DFT results

When Ag3In3PbSb (Pm) is calculated with PET-MAD-S 1.6 (machine-learned potential) (remark: without LO-TO splitting), the highest phonon wavenumber at q = 0 (without LO–TO splitting) is 168 cm^-1.

When In2AlP2Sb (I-4m2) (under biaxial strain of +0.75% in the (001) plane) is calculated with PET-MAD-S 1.6 (machine-learned potential) (remark: without LO-TO splitting), the highest phonon wavenumber at q = 0 (without LO–TO splitting) is 378 cm^-1.

When In4Se3S (Pm) is calculated with PBE+D3(BJ) (remark: without LO-TO splitting), the highest phonon wavenumber at q = 0 (without LO–TO splitting) is 270 cm^-1.

We ran PBEsol on IrPt (R-3m) (remark: without LO-TO splitting) and found that its highest phonon wavenumber at q = 0 (without LO–TO splitting) is 205 cm^-1.

We ran PET-MAD-S 1.6 (machine-learned potential) on GeSiO4 (Cmmm) (+3% [010] uniaxial strain, lateral dimensions fixed) (remark: without LO-TO splitting) and found that its highest phonon wavenumber at q = 0 (without LO–TO splitting) is 861 cm^-1.

We ran PBE on PbSnSTe (Pmm2) (remark: without LO-TO splitting) and found that its highest phonon wavenumber at q = 0 (without LO–TO splitting) is 176 cm^-1.

Measurements on GaN (F-43m) find a highest zone-centre phonon of 552 cm⁻¹. We ran PBEsol on zinc-blende GaN (F-43m) (remark: without LO-TO splitting) and found that its highest phonon wavenumber at q = 0 (without LO–TO splitting) is 537 cm^-1.

When NaBiTi2O6 (R3) (uniaxial strain ∥ [0001]: +0.8%) is calculated with PBEsol (remark: without LO-TO splitting), the highest phonon wavenumber at q = 0 (without LO–TO splitting) is 798 cm^-1.

We ran SevenNet-l3i5 (machine-learned potential) on WMoO6 (P4/n) (remark: without LO-TO splitting) and found that its highest phonon wavenumber at q = 0 (without LO–TO splitting) is 975 cm^-1.

Experimentally, unstrained GaTe (C2/m) has a highest zone-centre phonon of 284 cm⁻¹ (Raman scattering). When GaTe (P63/mmc) (with the lattice vectors of GaSe) is calculated with PBE+D3(BJ) (remark: without LO-TO splitting), the highest phonon wavenumber at q = 0 (without LO–TO splitting) is 328 cm^-1.

When In3BAs4 (Pm) is calculated with PET-OMat-S (machine-learned potential) (remark: without LO-TO splitting), the highest phonon wavenumber at q = 0 (without LO–TO splitting) is 556 cm^-1.

We ran PBE on TaNi2 (I4/mmm) (under 5 GPa) (remark: doubtful: differences from other cells or methods may come from unequal k-meshes, smearings or other settings; without LO-TO splitting) and found that its highest phonon wavenumber at q = 0 (without LO–TO splitting) is 262 cm^-1.

We ran PBEsol on NaTl-type LiZn (Fd-3m) (remark: without LO-TO splitting) and found that its highest phonon wavenumber at q = 0 (without LO–TO splitting) is 412 cm^-1.

In experiments on ZrSiO4 (zircon, tetragonal, I41/amd) at ambient pressure, the highest zone-centre phonon is 1008 cm⁻¹ (Raman spectroscopy). When ZrSiO4 (F-43m) (under 5 GPa) is calculated with rigid-ion Morse (force field) (remark: without LO-TO splitting), the highest phonon wavenumber at q = 0 (without LO–TO splitting) is 1156 cm^-1.

We ran PBE on B2NP (R3m) (remark: without LO-TO splitting) and found that its highest phonon wavenumber at q = 0 (without LO–TO splitting) is 971 cm^-1.

When ZnTiH6 (Imma) is calculated with PET-OMat-S (machine-learned potential) (remark: doubtful: it relaxed to a cell whose proportions differ from the given one's by over 8%; without LO-TO splitting), the highest phonon wavenumber at q = 0 (without LO–TO splitting) is 1606 cm^-1.

We ran r2SCAN on rock-salt LaSb (remark: without LO-TO splitting) and found that its highest phonon wavenumber at q = 0 (without LO–TO splitting) is 117 cm^-1.

When Pb4SSe3 (P4/mmm) (uniaxial strain ∥ [001]: -4.5%) is calculated with PET-OMat-S (machine-learned potential) (remark: without LO-TO splitting), the highest phonon wavenumber at q = 0 (without LO–TO splitting) is 218 cm^-1.

We ran WC on CuMgS2 (C2/m) (remark: without LO-TO splitting) and found that its highest phonon wavenumber at q = 0 (without LO–TO splitting) is 323 cm^-1.

When Lu2GaAlO6 (R3) is calculated with PBE (remark: without LO-TO splitting), the highest phonon wavenumber at q = 0 (without LO–TO splitting) is 648 cm^-1.

We ran LDA on Al2O2Se (I4/mmm) (remark: without LO-TO splitting) and found that its highest phonon wavenumber at q = 0 (without LO–TO splitting) is 738 cm^-1.

We ran MACE-MPA-0 (machine-learned potential) on SnSi3O8 (P3m1) (remark: without LO-TO splitting) and found that its highest phonon wavenumber at q = 0 (without LO–TO splitting) is 1193 cm^-1.

As measured, unstrained Se (trigonal, P3121) has a highest zone-centre phonon of 233 cm⁻¹ (vibrational spectroscopy). When Se (P3121) (under biaxial strain of +1.5% in the (0001) plane) is calculated with PET-MAD-S 1.6+D3(BJ) (machine-learned potential) (remark: doubtful: it relaxed to a cell whose proportions differ from the given one's by over 8%; without LO-TO splitting), the highest phonon wavenumber at q = 0 (without LO–TO splitting) is 225 cm^-1.

We ran SevenNet-0 (machine-learned potential) on Rb2Sn2O5 (P4/mmm) (remark: without LO-TO splitting) and found that its highest phonon wavenumber at q = 0 (without LO–TO splitting) is 675 cm^-1.